First-principles data

Au2CuAsSe4 (I-42m)
functional: MACE-MPA-0 (machine-learned potential)
ΔHf: -0.02 eV per atom

In3AuAs2Te2 (P-4m2), at a pressure of 2 GPa
functional: r²SCAN
volume: 29.9 Å3/atom

MoZnN2 (P6_3mc)
functional: PBEsol
remark: without LO-TO splitting
highest optical phonon frequency at Γ: 856 cm-1

Pt2Si2S5O (Cm)
functional: HSE06
directional harmonic mean hole mass ⟨1/mh*⟩⁻¹: 1.137 m₀

Sn2NiInPd (P3m1)
functional: r²SCAN
remark: without LO-TO splitting
highest optical phonon frequency at Γ: 156 cm-1

Sc2Sr2O5 (P4/mmm)
functional: HSE06
theoretical bandgap: 3.49 eV

ordered Si2.5Ge1.5C (R3m), at a pressure of 6 GPa
functional: r²SCAN
remark: without LO-TO splitting
highest optical phonon frequency at Γ: 765 cm-1

MgSiPBi (I2_12_12_1)
functional: PBEsol
lowest Γ-point phonon frequency excluding acoustic modes (imaginary reported as negative): 48.19 cm-1

GaPSe4 (P-42c)
functional: PET-OMat-S+D3(BJ) (machine-learned potential)
remark: doubtful: it relaxed to a cell whose proportions differ from the given one's by over 8%
lowest Γ-point phonon frequency excluding acoustic modes (imaginary reported as negative): 55.50 cm-1

LaAsO3 (R3m)
functional: PBEsol
C33: 33.84 GPa
C44: 12.46 GPa
ν (Hill average): 0.389
longitudinal wave velocity of the polycrystalline aggregate: 3.963 km/s
aggregate shear-wave velocity VS: 1.691 km/s
Debye temperature from elastic constants: 209.8 K

RhAsSe (P2_13), at a pressure of 10 GPa
functional: HSE06
lowest Γ-point phonon frequency excluding acoustic modes (imaginary reported as negative): 134.9 cm-1

Sn2Si2CGe3 (Amm2), at a pressure of 8 GPa
functional: LDA
remark: without LO-TO splitting
highest optical phonon frequency at Γ: 565 cm-1

AlGa2P2N (Cm)
functional: evGW@r2SCAN
theoretical bandgap: 1.68 eV

V2WC2 (R-3m), using the TiV2C2 cell parameters
functional: SevenNet-l3i5 (machine-learned potential)
lowest Γ-point phonon frequency excluding acoustic modes (imaginary reported as negative): 55.63 cm-1

ZrPdSi2 (R-3m)
functional: PET-OMat-S (machine-learned potential)
volume: 16.5 Å3/atom

Sn4Se5 (I4/m), using the Sn4S5 cell parameters
functional: PBEsol
remark: without LO-TO splitting
highest optical phonon frequency at Γ: 172 cm-1

SnTi6Sb2 (P-62m)
functional: r²SCAN
remark: doubtful: the average over energy may be far from the value at the Fermi level itself, and can even change the other way
electronic density of states near the Fermi level (within about 0.2 eV): 0.597 states/eV per atom

alpha-V2O5 (Pmmn), +1.5% uniaxial strain along [010]
functional: HSE06
remark: doubtful: it relaxed to a cell whose proportions differ from the given one's by over 8%
theoretical Eg^dir: 4.077 eV
ΔE vs. the undeformed cell: 1.015 meV/atom
uniaxial normal stress (compression negative): 1.594 GPa
expt.: unstrained V2O5 (Pmmn): smallest direct gap 2.3 eV (powder, diffuse reflectance)

AgAuMgBa (R3m)
functional: PBEsol
incompressibility: 42 GPa

ordered Ba0.25Ca0.75Ge2 (R32)
functional: r²SCAN
ΔHf: -0.45 eV per atom

ScSO (Cmce)
functional: r²SCAN
ΔHf: -2.70 eV per atom

ordered Si0.5Ge0.5O2 (P1), at a pressure of 6 GPa
functional: rigid-ion Morse (force field)
remark: without LO-TO splitting
highest optical phonon frequency at Γ: 1058 cm-1

ZrTiSn (P4/nmm)
functional: PBEsol
product of resistivity and electron mean free path in the ab plane: 10.22 10⁻¹⁶ Ω m²
ρλ along the c-axis: 40.52 10⁻¹⁶ Ω m²
ν (Hill average): 0.354

Ga2Ag2La (I4/mmm)
functional: HSE06
remark: without LO-TO splitting
highest optical phonon frequency at Γ: 220 cm-1